[BEEF-vdW] ZrMoAl6 in P4/mmm: density of states within about 0.2 eV of the Fermi energy = 0.409 states/eV per atom
[LDA] TiMoTe4 in Pmmn (remark: doubtful: it includes the strain energy of another functional's geometry): formation energy = -0.39 eV/atom
[HSE06] MgY2Ir2 in Immm, pressurized to 1.5 GPa: V/N = 20.5 Å³ per atom
[HSE06] CuZr3N in Pmmm: density of states within about 0.2 eV of the Fermi energy = 0.551 states/eV per atom
[HSE06] Hf2PbN in P63/mmc: minimum optical phonon frequency ω_min at the Γ point (imaginary modes negative) = 40.90 1/cm
[PBEsol+D3(BJ)] Cd2GeO4 in I-42m: theoretical energy band gap = 1.35 eV; vs expt.: Cd2GeO4 (Pnma): band gap 3.15 eV (powder, photoelectrolysis spectra)
[r²SCAN] CdHgZn3Te5 in R3m: crystallographic density Dx = 6.104 g/cm^3, nearest-neighbor distance averaged over all atoms = 2.686 angstrom, a-axis lattice constant = 4.438 angstrom, c-axis length = 54.88 angstrom, average distance from the Te site to its 4 nearest neighbors = 2.729 angstrom
[PBEsol] NiAu2In in P4/mmm: incompressibility = 155 GPa
[r²SCAN] Rh2Sn3Pb in Fmm2, pressurized to 12 GPa: maximum first-shell bond length around tin = 3.503 angstrom, relative volume change = -8.156 %
[HSE06] Y2Ir2Cu in Immm, uniaxial [010] strain of -4.5%: theoretical energy band gap = 0.00 eV
[BEEF-vdW] BeO in P42/mnm: V/N = 7.4 Å³ per atom; vs expt.: volume 6.97 Å³/atom (diffraction)
[PBEsol] ordered Cd0.5Zn0.5Te in Pmm2, (001) plane strained biaxially by -2%: V/N = 30.4 Å³ per atom
[PBEsol] RbIrF6 in R-3m, with the lattice vectors of KIrF6: minimum optical phonon frequency ω_min at the Γ point (imaginary modes negative) = -40.56 1/cm
[DD-r2SCANH] wurtzite BAs in P63mc: theoretical energy band gap = 1.84 eV; vs expt.: BAs (zincblende, F-43m): band gap 1.82 eV
[PBEsol] La2Y3LiS8 in P1: ε(0) = 25.2
[LDA] ZnTlAlSeTe3 in P1: V/N = 29.5 Å³ per atom
[GFN1-xTB (tight binding)] InAl2P3 in I-4m2, uniaxial [001] strain of +3%: elastic strain energy = 3.548 meV/atom, uniaxial stress (+ tensile, − compressive) = 1.702 GPa
[MACE-MPA-0 (machine-learned potential)] Fe4HfSi3 in P4/mmm, -3% biaxial strain in the (001) plane: elastic strain energy = 24.76 meV/atom, mean in-plane normal stress in the tension-positive convention = -10.92 GPa
[LDA] YScSeS in Pm (remark: doubtful: it includes the strain energy of another functional's geometry): ΔE_mix vs. R3m YScSe2 and R3m YScS2 = 5.636 meV/atom
[SOGGA11] Hf3S4Se2 in P3m1: me* = 0.57 m0
[LDA] ZnSiS3 in R-3 (remark: doubtful: it relaxed to a cell whose proportions differ from the given one's by over 8%): me* = 0.44 m0
[PET-OMat-S (machine-learned potential)] ordered MgSe0.25Te0.75 in Pm: V/N = 32.5 Å³ per atom
[LDA] AgGaAl5 in P4/mmm (remark: doubtful: it includes the strain energy of another functional's geometry): formation energy = 0.05 eV/atom
[PET-OMat-S (machine-learned potential)] LaCuNiGe2 in I-4m2: minimum optical phonon frequency ω_min at the Γ point (imaginary modes negative) = 57.83 1/cm
[r2SCAN+rVV10] LuScTe2BrCl in Pmm2, -1.5% biaxial strain in the (001) plane: V/N = 30.4 Å³ per atom
[vdW-DF3-opt1] MgNi3B in Pm-3m: density of states within about 0.2 eV of the Fermi energy = 0.739 states/eV per atom
[r²SCAN] LiAgCdSiSe3Te in P1: theoretical energy band gap = 1.31 eV
[r²SCAN] Ba2Cu3Ga in Pmm2 (remark: without LO-TO splitting): top zone-centre optical mode = 175 1/cm
[MS1] YCuSe2 in C2/m (remark: doubtful: it includes the strain energy of another functional's geometry): formation energy = -1.29 eV/atom
[r²SCAN] CdMg3S4 in R3m, at 0.5 GPa: minimum optical phonon frequency ω_min at the Γ point (imaginary modes negative) = 43.41 1/cm
[PBEsol] Zr4CN in I-4m2: C33 = 249.1 GPa, C44 = 97.12 GPa, Drude plasma energy ħω_p averaged over directions = 3.812 eV, in-plane Drude plasma frequency = 3.651 eV, Drude plasma energy ħω_p along the c axis = 4.113 eV, direction-averaged ρλ = 14.61 10⁻¹⁶ Ω m²
[MACE-MPA-0 (machine-learned potential)] LaAl2LuO6 in P3m1: formation energy = -3.07 eV/atom